* Al$_{2}$PAs [Pm]: GFN1-xTB (tight binding) volume 21.4 Å³ per atom
* calcite-type nickel carbonate, spin-unpolarized: PBE volume 9.1 Å³ per atom [lab value: NiCO3 (R-3c): volume = 9.05 Å³/atom (diffraction)]
* TaNb$_{2}$N$_{3}$ [P$\bar{6}$m2], (0001) biaxial strain, ε = +0.75%: PET-OMat-S (machine-learned potential) volume 11.2 Å³ per atom
* Zr3Ti2N5 [C2/m]: PBE volume 11.2 Å³ per atom
* LiCoF4 [P21/c], -2% uniaxial strain along [100]: r2SCAN (remark: not the ground state) volume 10.5 Å³ per atom [lab value: unstrained LiCoF4 (P21/c): volume = 10.61 Å³/atom (diffraction)]
* Li$_{4}$Fe$_{3}$Ge [R32]: PBE volume 14.3 Å³ per atom
* antifluorite magnesium stannide, under 6 GPa pressure: SCAN volume 23.1 Å³ per atom [lab value: Mg2Sn (Fm-3m) at ambient pressure: volume = 25.80 Å³/atom (diffraction)]
* Au$_{2}$O$_{2}$Se [I4/mmm]: LDA volume 14.2 Å³ per atom
* MgZnO$_{2}$ [P$\bar{4}$m2], (001) biaxial strain, ε = -1.2%: PBE volume 12.2 Å³ per atom
* CaH$_{12}$O$_{6}$Br$_{2}$ [P321]: PBEsol volume 10.4 Å³ per atom [lab value: volume = 11.04 Å³/atom (diffraction)]
* SnGe3O8 [C2/m]: SevenNet-0 (machine-learned potential) volume 10.4 Å³ per atom
* ZrI4 [P2/c], -1.2% uniaxial strain along [100]: LDA volume 38.0 Å³ per atom